Simulation summary

CGaTi2 (space group R3m) | DFT-HSE06 | volume per atom 14 Å³/atom
Pd2Ta (space group Immm) | DFT-PBEsol | volume per atom 15 Å³/atom; vs experiment: volume = 15.36 Å³/atom (diffraction)
CdPb4Te5 (space group I4/mmm) | DFT-r2SCAN | volume per atom 34 Å³/atom
BaN2Sn (space group P4/nmm) | MS1 | volume per atom 18 Å³/atom
ScAuO2 (space group P63/mmc), +1% biaxial strain in the (0001) plane | DFT-PBEsol | volume per atom 14 Å³/atom
niobium(IV) sulfide (space group C2/m) | SCAN+rVV10 | volume per atom 19 Å³/atom
CdPb2Se4Sn (space group Pm) | DFT-r2SCAN | volume per atom 32 Å³/atom
sodium fluoride (space group I4/mmm) | rVV10 (remark: doubtful: two programs disagree under rVV10) | volume per atom 16 Å³/atom; vs experiment: NaF (Fm-3m): volume = 12.49 Å³/atom (341 K, diffraction)
plumbous oxide (space group P63/mmc) | PET-OMat-S (machine-learned potential) | volume per atom 18 Å³/atom; vs experiment: PbO (P4/nmm): volume = 19.63 Å³/atom (78 K, diffraction)
ordered Zn0.25Hg0.75Te (space group P-43m) | DFT-HSE06 | volume per atom 34 Å³/atom
Cd5STe4 (space group I-4m2) | PET-OMAD-S (machine-learned potential) | volume per atom 32 Å³/atom
In4AlAsSb4 (space group R3m) | SOGGA | volume per atom 32 Å³/atom
Mg2Si (space group Fm-3m), -1.2% uniaxial strain along [001] | r²SCANh | volume per atom 21 Å³/atom; vs experiment: unstrained Mg2Si (Fm-3m): volume = 21.34 Å³/atom (diffraction)
SnPb3C2Ge2 (space group Pmm2) | DFT-r2SCAN | volume per atom 24 Å³/atom
C9Si (space group R3m) | PET-OMat-S (machine-learned potential) | volume per atom 7 Å³/atom
zinc-blende AlAs (space group F-43m), +0.75% biaxial strain in the (001) plane | DFT (LDA) | volume per atom 23 Å³/atom; vs experiment: unstrained AlAs (F-43m): volume = 22.67 Å³/atom (diffraction)
ordered Ba0.5Sr0.5PtGe3 (space group Amm2) | DFT-r2SCAN | volume per atom 21 Å³/atom
ferroelectric LiTaO3 (space group R3c), +3% biaxial strain in the (0001) plane | vdW-DF-cx | volume per atom 11 Å³/atom; vs experiment: unstrained LiTaO3 (R3c): volume = 10.56 Å³/atom (diffraction)
V2Pd (space group P4/nmm), at 2 GPa | CHGNet 0.3.0 (machine-learned potential) | volume per atom 14 Å³/atom
In2SSeTe (space group Cc) | SevenNet-l3i5 (machine-learned potential) | volume per atom 37 Å³/atom
ordered Al0.25Ga0.75Se (space group C2) | SevenNet-0 (machine-learned potential) | volume per atom 25 Å³/atom
NiAs-type aluminum monophosphide (space group P63/mmc) | vdW-DF3-opt2 | volume per atom 16 Å³/atom
V4ZnC2P (space group P-6m2) | r²SCAN+D3(BJ)-ATM | volume per atom 11 Å³/atom
In2LaN5Sc2 (space group Imm2) | DFT-PBEsol | volume per atom 13 Å³/atom